Sc2ZnIn (P4/mmm), +6.75% shear strain between [100] and [001] by LDA => DOS within ~0.2 eV of EF 0.780 states/eV per atom, average vF 2.645 10⁵ m/s, elastic strain energy 21.55 meV/atom, stress in shear 5.308 GPa
tetragonal LiCaN (P42/mmc) by HSE => calculated minimum vertical band gap 2.442 eV
monoclinic KRbTl2O2 (Cm), (010)-plane biaxial strain: -2.4% by r2SCAN+D3(BJ) => lowest optical phonon frequency at Γ (imaginary shown as negative) 54.78 cm^-1, mean electronic dielectric constant ε∞ 4.703, orientationally averaged refractive index in the long-wavelength limit 2.169
Y2ScInN4 (Cmmm), -2.4% biaxial strain in the (001) plane by r²SCAN => lowest optical phonon frequency at Γ (imaginary shown as negative) 95.98 cm^-1
orthorhombic MgCdSeS (Pmm2), (001)-plane biaxial strain: -1.5% by GGA-PBEsol => calculated energy band gap 0.6 eV
tetragonal SrMgPt2Al (I-4m2) by r²SCAN => DOS within ~0.2 eV of EF 0.395 states/eV per atom
cubic AlAs, (110)-plane biaxial strain: +1.5% by GGA-PBEsol => volume per atom 23 Å3/atom; vs lab value: unstrained AlAs (F-43m): volume = 22.67 Å³/atom (diffraction)
monoclinic Ir2Cu3 (C2/m) by r²SCAN => calculated energy band gap 0.0 eV
tetragonal FeCo2PtN (P4/mmm) by SevenNet-0 (machine-learned potential) => lowest optical phonon frequency at Γ (imaginary shown as negative) 90.52 cm^-1
rhombohedral Ca2AuO2Br (R-3m) by r²SCAN => lowest optical phonon frequency at Γ (imaginary shown as negative) 72.89 cm^-1, average κL at room temperature 4.592 W/mK, 300 K lattice thermal conductivity (LTC) transverse to the c axis 5.290 W/mK, κL along the c axis at room temperature 3.194 W/mK, directionally averaged lattice thermal conductivity at room temperature without isotope scattering 4.631 W/mK
NaLi5 (P-62m) by PET-OMAD-S (machine-learned potential) => shear modulus (VRH average) 3.79 GPa, Young's modulus E in the Hill approximation 10.28 GPa, max. Γ phonon freq. (computed cell) 288.4 cm^-1, enthalpy of mixing ΔH_mix with respect to pure P63/mmc sodium and P63/mmc lithium 25.46 meV/atom, ν_VRH 0.355, polycrystalline longitudinal elastic wave velocity vl 4.919 km s⁻¹
Cu2SiS3 (Cmc21) by r²SCAN => calculated energy band gap 1.5 eV; vs lab value: Cu2SiS3 (Cc): band gap = 2.56 eV (powder)
monoclinic K2HOCl (P21/m) by MACE-MPA-0 (machine-learned potential) => shear modulus (VRH average) 8.85 GPa, Young's modulus E in the Hill approximation 22.94 GPa, ν_VRH 0.296, polycrystalline longitudinal elastic wave velocity vl 3.934 km s⁻¹, polycrystalline shear wave velocity 2.118 km s⁻¹, Debye temperature (elastic) 251.3 K
tetragonal YFe2SiP (I4mm) by HISS => lowest optical phonon frequency at Γ (imaginary shown as negative) 186.6 cm^-1
NbWO5 (Amm2) by r²SCAN => density 6.281 g cm⁻³, mean nearest-neighbor separation 1.911 Å, unit cell dimension a 3.824 Å, lattice parameter b 3.788 Å, cell length c 13.02 Å, average nearest-neighbor distance at the 6-coordinate Nb site 2.008 Å
rhombohedral ordered In0.5Ga0.5Te (R-3m) by MS1 => formation energy per atom -0.2 eV atom⁻¹
SnZnSe2 (R3m) by LDA => formation energy per atom -0.4 eV atom⁻¹
trigonal CsHgInBr6 (P312) by GGA-PBEsol (remark: without LO-TO splitting) => top zone-centre optical mode 181 cm^-1
Na2In3BrCl4 (C2/m) by r²SCAN => orientationally averaged effective hole mass (harmonic average) 0.928 m₀, max. Γ phonon freq. (computed cell) 203.7 cm^-1, mixing enthalpy with respect to C2/m Na2In3Br5 and C2/m Na2In3Cl5 -3.049 meV/atom
tetragonal Mg2HfZr7Zn2 (I4mm), +1% strain applied along the [001] axis by GGA-PBEsol => volume per atom 21 Å3/atom
tetragonal Pb2LaNbO6 (I4/m), in the unit cell of Ba2LaNbO6 by HSE => calculated energy band gap 2.7 eV
Pb4SSeTe2 (P3m1) by HSE => calculated energy band gap 1.4 eV
orthorhombic Ge5Si2C (Cmm2), pressure: 16 GPa by r²SCAN => unit cell dimension a 7.204 Å, lattice parameter b 7.232 Å, cell length c 5.090 Å, density 5.402 g cm⁻³, mean nearest-neighbor separation 2.082 Å, shortest C–X distance (X in the first shell) 1.921 Å
tetragonal ZrV2N (P4/nmm) by r²SCAN => density 6.603 g cm⁻³, mean nearest-neighbor separation 2.209 Å, unit cell dimension a 3.204 Å, cell length c 10.15 Å, mean first-shell distance at the V site 2.569 Å
monoclinic LiCa2La3Co3Cu3 (C2) by GGA-PBEsol => polycrystalline longitudinal elastic wave velocity vl 3.568 km s⁻¹, polycrystalline shear wave velocity 1.850 km s⁻¹, Debye temperature (elastic) 224.7 K
calcite (CaCO3), pressure: 5 GPa by GGA-PBEsol => volume per atom 12 Å3/atom; vs lab value: CaCO3 (R-3c) at ambient pressure: volume = 12.25 Å³/atom (diffraction)
orthorhombic Cd2Sn2SSe3 (Pmm2) by r²SCAN => lowest optical phonon frequency at Γ (imaginary shown as negative) -111.0 cm^-1
Hf4Zr2TiCrN4 (Imm2) by r²SCAN => formation energy per atom -1.2 eV atom⁻¹
monoclinic GaAs (C2/m) by r²SCAN => volume per atom 23 Å3/atom; vs lab value: GaAs (F-43m): volume = 22.59 Å³/atom (diffraction)
rhombohedral Pb3SnO6 (R-3), +2% [11-20] uniaxial strain, lateral dimensions fixed by GGA-PBEsol => calculated energy band gap 0.8 eV
tetragonal GdSnN (P4/nmm), pressure: 2 GPa by WC => net magnetization 2.2 μ_B/atom
rock salt ScS (Fm-3m), -1.5% strain applied along the [001] axis by LAK => calculated energy band gap 0.0 eV; vs lab value: unstrained ScS (Fm-3m): band gap = 0 eV (metallic, no gap)